LDA gives Nb1 Rh3 in Pm-3m (-2% biaxial strain in the (111) plane) a DOS within ~0.2 eV of E_F of 0.548 states/eV per atom and an average electron speed at the Fermi level of 5.378 10⁵ m/s.

PBEsol predicts that Sc3 Zr1 in Pmm2 has an E_f of 0.00 eV/atom.

r2SCAN+D3(BJ) predicts that Bi1 S1 Sb1 Se2 in C2/m (remark: doubtful: the gap is so narrow that the bands may be inverted) has a CBM effective mass of 0.16 mₑ.

PET-OMAD-S (machine-learned potential) gives Au5 In1 in P4/mmm a frequency of the lowest Γ-point optical mode (negative values denote imaginary frequencies) of 39.20 cm⁻¹.

r2SCAN+D3(BJ) predicts that Sn4SiGe3 in P3m1 has a theoretical band gap of 0.00 eV.

r2SCAN gives Al2 As3 Ga1 in I-4m2 (+2% uniaxial strain along [001], other dimensions held) an average nearest-neighbor distance of 2.472 angstrom, a minimum first-shell distance around Ga of 2.475 angstrom and a distance from Ga to its farthest first-shell neighbor of 2.475 angstrom.

PBEsol predicts that Al3 Bi2 Ga1 Sb2 in Fmm2 has a transverse sound velocity v_t of the polycrystalline aggregate of 2.157 km/s and a θ_D^el of 228.9 K.

r2SCAN predicts that H1 Ni1 Rb1 in Cmcm has a frequency of the lowest Γ-point optical mode (negative values denote imaginary frequencies) of 40.93 cm⁻¹.

r2SCAN gives As1 C1 Ti1 W1 in P63mc a DOS within ~0.2 eV of E_F of 0.395 states/eV per atom.

r2SCAN predicts that Ba1 Pd1 Zn2 in R-3m (+3.6% biaxial strain in the (0001) plane) has a DOS within ~0.2 eV of E_F of 0.506 states/eV per atom, an average electron speed at the Fermi level of 5.625 10⁵ m/s, a strain energy E_s of 26.82 meV per atom and an average in-plane stress (tensile positive) of 4.649 GPa.

r2SCAN predicts that Mo5 Nb2 Ta1 in I4/mmm (on the lattice of TaW2Mo5) has an average nearest-neighbor distance of 2.746 angstrom and a mean Nb-site bond distance (CN = 8) of 2.746 angstrom.

PBEsol gives Nb1 V4 W1 in F-43m (remark: without LO-TO splitting) a maximum zone-center phonon frequency (no LO-TO splitting) of 417 cm⁻¹.

PBEsol predicts that Mg1 Sr2 Zn1 in P4mm has a B_0 of 22 GPa.

revTPSS gives Ag4SiGeSe6 in Cm a theoretical band gap of 0.00 eV.

HSE06 predicts that In3GaP3Bi in Pmm2 has a DOS within ~0.2 eV of E_F of 0.016 states/eV per atom.

PBEsol predicts that B1 Se1 Ti1 Zr1 in P-6m2 has a frequency of the lowest Γ-point optical mode (negative values denote imaginary frequencies) of 114.9 cm⁻¹, an ab-plane electron-phonon resistivity at 300 K of 26.02 μΩ-cm, a ρ_c (phonon-limited, 300 K) of 79.69 μΩ-cm, an e-ph coupling constant of 0.409 and an electron mean free path at 300 K of 4.370 nm.

PBEsol on HSE06 bands + SOC predicts that TiSiC2 in P63mc (remark: doubtful) has a directionally averaged electron mobility at 300 K of 346.0 cm² V⁻¹ s⁻¹, an ab-plane electron mobility μ_e at T = 300 K of 517.7 cm² V⁻¹ s⁻¹, a 300 K electron mobility along the crystallographic c-axis of 2.646 cm² V⁻¹ s⁻¹, an average electron mobility μ_e parallel to the strain plane at 300 K of 260.2 cm² V⁻¹ s⁻¹ and an out-of-plane component of the electron mobility μ_n under in-plane strain (300 K) of 517.7 cm² V⁻¹ s⁻¹.

PBEsol predicts that Ag1 Ca1 Se3 Y1 in Cmcm (on the lattice of SrYAgSe3) has a theoretical minimum direct energy gap of 1.424 eV.

PBEsol+DMFT gives ScMnNiPt in F-43m a largest long-lived d-shell local moment in the paramagnetic state of 3.821 μB and a max. instantaneous d moment of 3.924 μB.

PBEsol predicts that In3 Ni1 Pd2 in P-3m1 (remark: without LO-TO splitting) has a maximum zone-center phonon frequency (no LO-TO splitting) of 169 cm⁻¹.

r2SCAN predicts that Mg1 O1 Sc2 Y1 in P4/mmm has a DOS within ~0.2 eV of E_F of 0.567 states/eV per atom, an intraband plasma frequency ω_p (isotropic average) of 2.934 eV, an ab-plane unscreened plasma frequency of 2.874 eV, a Drude plasma energy ħω_p along the c axis of 3.051 eV, a directionally averaged resistivity–mean free path product of 19.77 10⁻¹⁶ Ω m² and a basal-plane resistivity scaling figure of merit (ρ_0λ) of 20.40 10⁻¹⁶ Ω m².

LDA gives titanium orthosilicate in P2/c (remark: doubtful: it includes the strain energy of another functional's geometry) an E_f of -3.25 eV/atom.

r2SCAN predicts that platinum monogermanide in P4/nmm has an E_f of -0.38 eV/atom. In experiments on PtGe (Pnma), the formation enthalpy is -91 kJ/mol (by direct synthesis calorimetry).

PET-MAD-S 1.6+D3(BJ) (machine-learned potential) gives As1 Ga1 In2 P2 in I-4m2 (-1.5% biaxial strain in the (001) plane) a volume per atom of 23.9 Å³ per atom.